Simulation summary

crystal & symmetry & system & functional & result & experimental value \\
\hline
Li2CuN & No. 33 & - & r²SCAN & net spin moment 0.00 μB/atom & - \\
KGdCu2As2 & No. 164 & - & r²SCAN & ρ 5.96 g/cm^3; energy above the lowest-energy combination of other phases -14 meV per atom; energy of cohesion 3.86 eV atom⁻¹; density of states at the Fermi level 0.12 per eV per atom & - \\
Sr3MgCoO6 & No. 63 & - & r2SCAN+U & formation energy per atom -2.52 eV atom⁻¹ & - \\
Ti3TaC3Cl2 & No. 156 & - & r2SCAN+rVV10 & ρ 6.03 g/cm^3; energy above the lowest-energy combination of other phases 35 meV per atom; energy of cohesion 6.73 eV atom⁻¹; density of states at the Fermi level 0.71 per eV per atom & - \\
chromium vanadate & No. 35 & - & r2SCAN+U & largest atom-resolved magnetic moment 2.32 μ_B; μ0M 0.00 T; magnetic energy difference ΔE = E_other − EFM (lowest-energy other order) -11.5 meV per magnetic atom & CrVO4 (Cmcm): ordered moment 2.1 μB (for Cr, 4.2 K) \\
cubic double perovskite Sr2AlSbO6 & - & - & GGA-PBE & B0 155 GPa & - \\
Rb3AlF6 & No. 87 & - & r²SCAN & calculated bandgap 7.25 eV & - \\
MnFeAlB2 & No. 38 & - & GGA-PBE & largest atom-resolved magnetic moment 1.36 μ_B; μ0M 0.00 T; Fermi-level spin polarization magnitude 0.0 %; magnetic energy difference ΔE = E_other − EFM (lowest-energy other order) -12 meV per magnetic atom & - \\
KSn2Cl5 & No. 14 & - & HSEsol & V/N 27.8 Å3/atom & - \\
Tl2InBr3 & No. 164 & - & r2SCAN+rVV10 & net spin moment 0.00 μB/atom & - \\
Sr2MnUO6 & No. 14 & - & r²SCAN & formation energy per atom -3.11 eV atom⁻¹ & - \\
Ba2Pd4GaSn & No. 164 & - & r2SCAN+rVV10 & ρ 7.54 g/cm^3; energy above the lowest-energy combination of other phases 65 meV per atom; energy of cohesion 4.28 eV atom⁻¹; density of states at the Fermi level 0.52 per eV per atom & - \\
NiV2S4 & No. 227 & double counting: fixed, kelvin: 600 & PBEsol+DMFT at 600 K with a fixed double counting, paramagnetic & PM-state E_gap (DMFT) 0.0 eV; DFT+DMFT mass enhancement factor 1.7; linear specific-heat coefficient γ (DMFT, per f.u.) 24.9 mJ/(mol K²); largest long-time local moment (z component, paramagnetic DMFT) 0.7 μ_B; maximum DMFT instantaneous local moment √⟨m_z²⟩ 1.97 μ_B & - \\
Al2SiO5 & No. 4 & - & r2SCAN0 & calculated lowest direct bandgap 9.29 eV; ρ 3.73 g/cm^3; energy above the lowest-energy combination of other phases 8 meV per atom & Al2SiO5 (Pnma): band gap 9.1 eV (single crystal, XPS valence edge plus core-level electron energy loss onset); Al2SiO5 (phase not stated): density 3.145 g/cm³ \\
Li4Ti3O8 & No. 5 & - & r2SCAN+U & V/N 9.6 Å3/atom & - \\
Cs2Au2Sb & P-3m1 & - & r²SCAN & ρ 6.53 g/cm^3; energy above the lowest-energy combination of other phases 36 meV per atom; energy of cohesion 2.66 eV atom⁻¹ & - \\